| Compound | Space group | Theory | Remark | V/N [Å³ per atom] | experiment |
|---|---|---|---|---|---|
| TlFeBr$_4$ | Pnna, #52 | SevenNet-0 (machine-learned potential) | not the ground state | 37.6 | volume = 33.91 Å³/atom (diffraction) |
| bismuth selenoiodide | Pnma, #62 | PET-MAD-S 1.6 (machine-learned potential) | - | 35.0 | volume = 32.34 Å³/atom (293 K, diffraction) |
| Li2BaCaP2 | P-3m1 | hybrid DFT (HSE06) | - | 21.9 | - |
| Sc$_3$GaO | Pmmm, #47 | hybrid DFT (HSE06) | - | 16.8 | - |